{"formula": "Cu₂HfSSe₂", "sg": "C2/m", "case": "+1.2% strain applied along the [010] axis", "xc": "HSE06", "lattice constant a [Å]": 18.76, "b [Å]": 3.865, "unit-cell edge length c [Å]": 6.803, "density [g/cc]": 6.700, "average nearest-neighbor distance [Å]": 2.407, "shortest bond length from Se to its first coordination sphere [Å]": 2.406}
{"formula": "Li₂HCl", "sg": "R3̄m", "case": "+3% (0001) biaxial strain", "xc": "PBEsol", "lattice constant a [Å]": 3.434, "unit-cell edge length c [Å]": 15.79, "density [g/cc]": 1.555, "average nearest-neighbor distance [Å]": 2.338, "shortest bond length from Li to its first coordination sphere [Å]": 2.293, "longest Li–neighbour distance in the first coordination sphere [Å]": 2.474}
{"formula": "Pb₄SnSe₂Te₃", "sg": "I4mm", "xc": "HSE06", "lattice constant a [Å]": 4.492, "unit-cell edge length c [Å]": 32.05, "density [g/cc]": 7.642, "average nearest-neighbor distance [Å]": 3.028}
{"formula": "Ag₂CuInS₄", "sg": "I4̄2m", "xc": "r2SCAN", "lattice constant a [Å]": 5.461, "unit-cell edge length c [Å]": 11.76, "density [g/cc]": 4.948, "average nearest-neighbor distance [Å]": 2.345, "shortest bond length from Ag to its first coordination sphere [Å]": 2.489, "longest Ag–neighbour distance in the first coordination sphere [Å]": 2.489}
{"formula": "ordered SnS₁.₅Te₀.₅", "sg": "P3m1", "case": "+1.5% strain applied along the [11̄00] axis", "xc": "rev-vdW-DF2", "lattice constant a [Å]": 3.805, "unit-cell edge length c [Å]": 12.25, "density [g/cc]": 5.044, "average nearest-neighbor distance [Å]": 2.671, "shortest bond length from Te to its first coordination sphere [Å]": 2.946, "longest Te–neighbour distance in the first coordination sphere [Å]": 2.952}
{"formula": "C₈H₆N₂O₂Te₄", "sg": "P1̄", "case": "+1.5% (010) biaxial strain", "xc": "r2SCAN+D3(BJ)", "lattice constant a [Å]": 4.306, "b [Å]": 6.781, "unit-cell edge length c [Å]": 11.70, "density [g/cc]": 3.412, "average nearest-neighbor distance [Å]": 1.364, "shortest bond length from Te to its first coordination sphere [Å]": 2.038}
{"formula": "eta-AuSn₄", "sg": "Ccce", "case": "+2% (001) biaxial strain", "xc": "r2SCAN", "lattice constant a [Å]": 6.623, "b [Å]": 12.28, "unit-cell edge length c [Å]": 6.411, "density [g/cc]": 8.560, "average nearest-neighbor distance [Å]": 2.910, "shortest bond length from Sn to its first coordination sphere [Å]": 2.910, "experiment": "AuSn4 (Ccce): a = 6.516 Å (298 K, Bond X-ray diffractometry, on the paper's own axes); unstrained AuSn4 (η, PtSn4 type, Aea2): density = 9.2 g/cm³"}
{"formula": "Fe₄PtNi", "sg": "Cmmm", "xc": "PBEsol", "lattice constant a [Å]": 3.553, "b [Å]": 11.23, "unit-cell edge length c [Å]": 3.568, "density [g/cc]": 11.13, "average nearest-neighbor distance [Å]": 2.517, "shortest bond length from Ni to its first coordination sphere [Å]": 2.517}